First-principles data

Crystal  Symmetry  System  Theory  Remark  Result  expt.
triclinic C18H14O2Se2  P-1  -  HSE06+D3(BJ)  -  computed band gap 1.2 eV  -
orthorhombic Mg3NiO4  Cmmm  -  GGA-PBEsol  -  K_0 171 GPa  -
monoclinic Ag4Sn  C2/m  -  GAM  -  formation energy per atom 0.0 eV atom⁻¹  -
tetragonal Mn2Fe3Al  P4/mmm  -  PET-OMat-S (machine-learned potential)  -  elastic modulus C44 144.8 GPa; Voigt-Reuss-Hill Poisson ratio ν_VRH 0.287; longitudinal sound velocity v_l (polycrystalline) 6.769 km s⁻¹; transverse acoustic velocity v_T in polycrystalline form 3.698 km s⁻¹; elastic-constant Debye temperature T_D 547.5 K  -
L21 MnCo2Ge  -  (111) plane strained biaxially by +2%  HSE06 hybrid DFT  -  computed band gap 0.0 eV  unstrained MnCo2Ge (L21 Heusler, Fm-3m): band gap 0 eV (metallic, no gap)
monoclinic Mo5Ru3Ni2  Cm  at 5 GPa  HSE06 hybrid DFT  -  average volume per atom 14 Å³/atom  -
Na2Li2HfS2O2  C2/m  -  GGA-PBEsol  -  computed E_g^dir 1.843 eV  -
orthorhombic AgCoCl3  Cmc21  -  r2SCAN+D3(BJ)  -  hole effective mass (harmonic mean over directions) 2.189 m_e; largest single-site spin moment (m_max) 2.570 μ_B  -
trigonal Ge2HgS2Te  P-3m1  -  TASK  -  N(E) within ~0.2 eV of E_F 0.130 states/eV per atom  -
NaVBr6  F-43m  -  GGA-PBEsol  without LO-TO splitting  highest-frequency Γ mode without LO–TO splitting 210 1/cm  -
C30H15IN9  P1  at 4 GPa  rVV10  -  average volume per atom 10 Å³/atom  C30H15IN9 (P1) at ambient pressure: volume 12.48 Å³/atom (293 K, diffraction)
PbHgTe2  C2/m  R-3m order  r2SCAN meta-GGA  -  N(E) within ~0.4 eV of E_F 0.313 states/eV per atom; energy relative to the C2/m ordering 3.730 meV per atom  -
monoclinic CdSnSi2O7  C2  -  GGA-PBEsol  -  average volume per atom 12 Å³/atom  -
hexagonal Ni6AlGaSi4  P6/mmm  -  rVV10  -  formation energy per atom -0.4 eV atom⁻¹  -
tetragonal gallium sesquisulfide  I41md  under uniaxial strain of +2% in the [001] direction, other dimensions fixed  r2SCAN meta-GGA  -  average electron effective mass 0.30 m_e  -
monoclinic Ni3CoPt4  C2/m  -  EAM (force field)  without LO-TO splitting  highest-frequency Γ mode without LO–TO splitting 245 1/cm  -
tetragonal Fe6PtGe  P4/mmm  -  PET-OMat-S (machine-learned potential)  -  K_0 138 GPa  -
tetragonal ScPt2Co  P4/mmm  -  r2SCAN meta-GGA  -  N(E) within ~0.2 eV of E_F 0.475 states/eV per atom; mean carrier speed at the Fermi energy 4.055 10⁵ m/s; spin polarization around the Fermi energy -64.21 %; largest single-site spin moment (m_max) 1.873 μ_B  -
tetragonal Ba2IrCuO6  I4/m  (100) plane strained biaxially by +3%  GGA-PBEsol  doubtful: a missing or small moment may come from starting with too little spin, or none  N(E) within ~0.2 eV of E_F 1.054 states/eV per atom; largest single-site spin moment (m_max) 0.000 μ_B; E_strain 13.46 meV per atom  -
triclinic InSO3H  P-1  -  r2SCAN meta-GGA  -  D_calc 4.279 g/cm3; average nearest-neighbor distance 1.639 Å; lattice constant a 3.775 Å; b lattice parameter 6.435 Å; c-axis length 6.447 Å; average nearest-neighbor distance at the 3-coordinate S site 1.546 Å  -
ST12 germanium  -  (001) plane strained biaxially by +0.5%  HSE06 hybrid DFT  -  average electron effective mass 0.11 m_e  unstrained Ge (Fd-3m): electron mass 1.64 m_e (heavy electrons (larger of two masses))
CaIr5  P6/mmm  on the lattice of CaCo5  BEEF-vdW  -  N(E) within ~0.2 eV of E_F 1.069 states/eV per atom  -
tetragonal Ba3ZnAs2O  P4/mmm  at 1 GPa  PBE0  -  strong optical absorption onset E_onset at 10 μm⁻¹ 2.710 eV; reflectance R at λ = 589 nm 19.13 %; refractive index n (λ = 589 nm) 2.543; extinction coefficient κ (λ = 589 nm) 0.154; refractive index n (λ = 193 nm) 2.008; extinction coefficient κ (λ = 193 nm) 1.680  -
Pt3Ni2Al  Cmmm  -  HISS  -  magnetic moment per atom 0.3 μ_B/atom  -
rhombohedral AlBN2  R3m  -  r2SCAN meta-GGA  doubtful  hole effective mass (harmonic mean over directions) 0.671 m_e  -
In2AlN3  P3m1  +1% uniaxial strain along [0001]  r2SCAN meta-GGA  -  average electron effective mass 0.11 m_e  -
hexagonal CoCu7  P-6m2  -  SevenNet-0 (machine-learned potential)  -  K_0 117 GPa  -
orthorhombic gallium monoxide  Imm2  -  HSE12s  -  computed E_g^dir 2.915 eV  -
rhombohedral dicalcium nitride  R-3m  -  rev-vdW-DF2  -  D_calc 2.227 g/cm3; average nearest-neighbor distance 2.417 Å; lattice constant a 3.580 Å; c-axis length 18.98 Å; average nearest-neighbor distance at the 3-coordinate Ca site 2.417 Å  a = 3.627, c = 18.972 Å (298 K, diffraction)
Sn2NiF6  P-3  no spin  r2SCAN+rVV10  -  average volume per atom 14 Å³/atom  -
tetragonal CoPd4Ni2Cu  P4mm  -  SevenNet-0 (machine-learned potential)  -  average volume per atom 14 Å³/atom  -
triclinic Fe3AlInSi3  P-1  (001) plane strained biaxially by -1%  HSE06 hybrid DFT  -  average volume per atom 12 Å³/atom  -